DFT results

compound & symmetry & case & lab value & theory & remark & maximum zone-center phonon frequency (no LO-TO splitting) [cm^-1] \\
\hline
SrCaGe2Se4 & P2/m & -2.4% biaxial strain in the (001) plane & - & DFT-r2SCAN & without LO-TO splitting & 214 \\
tetragonal In$_{5}$P$_{2}$AsSb$_{2}$ & #119 & - & - & DFT-PBEsol & without LO-TO splitting & 294 \\
rhombohedral In$_{3}$Ga$_{2}$P$_{4}$Sb & #160 & +1.6% biaxial strain in the (0001) plane & - & PET-OMAD-S (machine-learned potential) & without LO-TO splitting & 345 \\
monoclinic Pb$_{2}$CdS$_{2}$Se & #8 & - & - & SevenNet-l3i5 (machine-learned potential) & without LO-TO splitting & 231 \\
orthorhombic SrVNO$_{2}$ & #46 & on the lattice of SrNbNO2 & - & DFT-r2SCAN & without LO-TO splitting & 933 \\
tetragonal K$_{2}$MoF$_{5}$ & #123 & - & - & DFT-r2SCAN & not the ground state; doubtful: two programs disagree under PBEsol; without LO-TO splitting & 583 \\
monoclinic CaC$_{2}$N$_{2}$Se$_{2}$ & #15 & +3.6% uniaxial strain along [010], other dimensions held & - & PET-OMat-S (machine-learned potential) & without LO-TO splitting & 2044 \\
trigonal In$_{2}$Ga$_{2}$STe$_{3}$ & #156 & +3% biaxial strain in the (0001) plane & - & PET-OMAD-S+D3(BJ) (machine-learned potential) & without LO-TO splitting & 276 \\
NaIrTe2 & P63/mmc & +1.5% biaxial strain in the (0001) plane & - & DFT-HSE06 & without LO-TO splitting & 182 \\
tetragonal LaNbO$_{4}$ (lanthanum orthoniobate) & #141 & - & LaNbO4 (C2/c): highest zone-centre phonon 803 cm⁻¹ (at room temperature, by Raman spectroscopy, on a polycrystal) & DFT-r2SCAN & without LO-TO splitting & 876 \\
tetragonal Cu$_{3}$AuZn$_{4}$ & #123 & - & - & PET-MAD-S 1.6 (machine-learned potential) & without LO-TO splitting & 200 \\
tetragonal GaAlN$_{2}$ & #129 & +3% shear strain between [110] and [001] & - & DFT-r2SCAN & without LO-TO splitting & 752 \\
Sr2Ca2Cd2P2BiSb & Cm & on the lattice of Sr2Ca2Mg2P2BiSb & - & DFT-PBEsol & without LO-TO splitting & 255 \\
CsYHgBr6 & P312 & at 1 GPa & - & DFT-r2SCAN & without LO-TO splitting & 202 \\
trigonal RbPbTlBr$_{6}$ & #149 & - & - & DFT-PBEsol & without LO-TO splitting & 145 \\
CsRb2Ir3S6 & Cm & - & - & DFT-HSE06 & without LO-TO splitting & 374 \\
Ga2PAs & P3m1 & - & - & DFT-r2SCAN & without LO-TO splitting & 356 \\
tetragonal ScPt$_{2}$Ga & #139 & - & - & DFT-PBEsol & without LO-TO splitting & 276 \\
double perovskite Ba2YSbO6 & Fm-3m & - & - & DFT-PBEsol & without LO-TO splitting & 759 \\
tetragonal LuCoBN & #129 & - & - & MACE-MPA-0 (machine-learned potential) & without LO-TO splitting & 913 \\
orthorhombic YGe$_{3}$ & #63 & +2.4% biaxial strain in the (010) plane, other dimensions held & - & DFT-PBEsol & without LO-TO splitting & 244 \\
trigonal AgCu$_{3}$Pt$_{2}$ & #156 & - & - & PET-OMat-S (machine-learned potential) & without LO-TO splitting & 247 \\
hexagonal Ca$_{3}$Zn & #187 & - & - & DFT-HSE06 & without LO-TO splitting & 160 \\
HfTiCN & Pmn21 & - & - & PET-MAD-S 1.6 (machine-learned potential) & without LO-TO splitting & 682 \\